DFT results

La3Th [Pm-3n] was studied in r2SCAN+rVV10, where its average volume per atom equals 34.1 A^3/atom.

Within HSE06, intrinsic part, bands filled at 300 K, BiSbAs [P3m1] is found to have a HSE06 SHC of 482 ħ/e S/cm and a SHC for spin along the spin-current direction (HSE06) of 257 ħ/e S/cm.

Au2BeGaPb [P4/nmm] was studied in PBEsol with the coupling to phonons, where its linear specific heat coefficient equals 11.04 mJ/(mol K²).

Within r2SCAN+rVV10 with independent particles and HSE06's gap, at long wavelengths, NbOCl2 [C2] (gap: HSE06, wavelength: 420, thickness: 500) is found to have a n(0) (IPA) of 2.27 and an independent-particle birefringence Δn in the long-wavelength limit of 0.483.

Within r²SCAN, Ho2TaNbC4 [Imma] (remark: 4f moments left out) is found to have a net magnetization of 0.00 μB per atom.

LiWN2H3 [P-6m2] was studied in vdW-DF3-opt2, where its E_form equals -0.49 eV atom⁻¹.

Within GGA-PBEsol, Ga2SnSiS6 [P1] is found to have an average volume per atom of 22.6 A^3/atom.

rhombohedral NdAlO3 was studied in r²SCAN (remark: without LO-TO splitting), where its highest optical phonon frequency at Γ equals 774 cm-1.

Within G0W0 with spin-orbit coupling, Rb2PtCl2F4 [I4/mmm] is found to have a calculated bandgap energy of 4.78 eV.

Ba7NiGe [P-6m2] was studied in r²SCAN, where its maximum local moment m_max equals 0.21 μ_B, its μ0M equals 0.03 T and its absolute value of the spin polarization at EF equals 23 %.

Within r²SCAN, NaLa2Zn5Br2 [R-3m] is found to have a calculated bandgap energy of 0.00 eV.

Within HSE, Zn2AsPSe6 [P31m] is found to have a calculated bandgap energy of 1.49 eV.

Within HSE, β-SnS is found to have a calculated bandgap energy of 0.64 eV. When SnS (orthorhombic (GeS-type, Pnma)) is measured, the band gap is 1.16 eV (single crystal, 20 K, x-polarised optical absorption).

Within r²SCAN, spinel Y2CdS4 [Fd-3m] is found to have a density ρ of 3.90 g/cm^3, a decomposition energy ΔEd (compound minus competing phases) of -2 meV atom⁻¹ and an energy of cohesion of 4.97 eV atom⁻¹. As measured, it has a density of 3.94 g/cm³ (spinel, X-ray density).

half-Heusler ErAuSn [F-43m] was studied in r²SCAN, where its average volume per atom equals 24.4 A^3/atom. As measured, it has a volume of 24.02 Å³/atom (diffraction).

Heusler LuPd2In [Fm-3m] was studied in r²SCAN, where its mean absorption cross section per unit volume of a small sphere in water at wavelengths from 700 to 1350 nm equals 3.7 μm² per μm³ and its mean absorption cross section per unit volume of a small sphere in water at wavelengths from 400 to 700 nm equals 34.8 μm² per μm³.